Calculated properties

Compound  Symmetry  Case  Functional  Remark  Result  lab value
SrGa2Sn4  Pm  -  HSE06  -  formation energy -0.24 eV per atom  -
tetragonal lanthanum vanadate  I41/amd  temperature: 300  Boltzmann equation in PET-MAD, on a structure that the potential relaxed and DFT didn't  -  share of the lattice thermal conductivity that is tunnelling between modes at 300 K by the Boltzmann equation in a learned potential 5 %; share of the heat-carrying phonons' scattering that is by four-phonon collisions at 300 K by the Boltzmann equation in a learned potential 13 %; free path beyond which half of the heat is carried at 300 K by the Boltzmann equation in a learned potential 27.3 nm  -
SrAlSiH  P3m1  -  r²SCAN  -  density 3.12 g/cm³; energy above competing phases -55 meV/atom  -
kawazulite (Bi2Te2Se)  -  -  r²SCAN+rVV10  without LO-TO splitting  highest zone-center phonon 155 cm⁻¹  highest zone-centre phonon 157.7 cm⁻¹ (8 K, Raman scattering)
defect chalcopyrite cadmium thiogallate  -  -  r²SCAN, averaged at 300 K  -  mean hole mass 1.33 mₑ  hole mass 0.59 m_e (single crystal, 10 K, analysis of measured exciton spectra)
BaSrNF  R3m  start: r²SCAN  G0W0@r²SCAN  -  least direct gap by G0W0 from r2SCAN 2.84 eV; excess of the least direct gap over the band gap by G0W0 from r2SCAN 0.00 eV  -
Ca3Sc2Ti3O12  R3  -  r²SCAN  -  calculated band gap 3.25 eV  -
Rb3Au4  R-3m  -  r²SCAN+rVV10  -  volume 29.7 Å³ per atom  -
LiSnP  R3m  -  r²SCAN  -  density 3.57 g/cm³; cohesive energy 3.12 eV/atom  -
Cs2BiReO6  P3m1  -  r²SCAN  -  density 4.93 g/cm³; energy above competing phases 148 meV/atom; cohesive energy 4.50 eV/atom  -
Sn(SO4)Br2  P-1  -  r²SCAN+rVV10, calibrated  -  isomer shift of ¹¹⁹Sn 0.72 mm/s  -
K2MgCl4  P21  -  r²SCAN  -  density 1.92 g/cm³; energy above competing phases 36 meV/atom  -
NaCaTaS4  Pnma  -  r²SCAN+rVV10  -  density 3.37 g/cm³; cohesive energy 4.98 eV/atom  -
Nb2In7C  R-3m  wavelength: 633, thickness: 10  PBEsol  -  yellowness b* 1; chroma C* 1; share of sunlight that a flat surface absorbs 22 %; transmittance of daylight through a film 10 nm thick 13 %; width of the hyperbolic range of photon energy 0.00 eV; contrast of the reflectance between polarisations at 633 nm 1 points  -
rubidium peroxide  Immm  -  r²SCAN  -  density 3.81 g/cm³; energy above competing phases -93 meV/atom; cohesive energy 2.92 eV/atom  density 3.65 g/cm³ (273 K)
BiGeNbO6  P312  -  r²SCAN+rVV10  -  calculated band gap 2.26 eV  -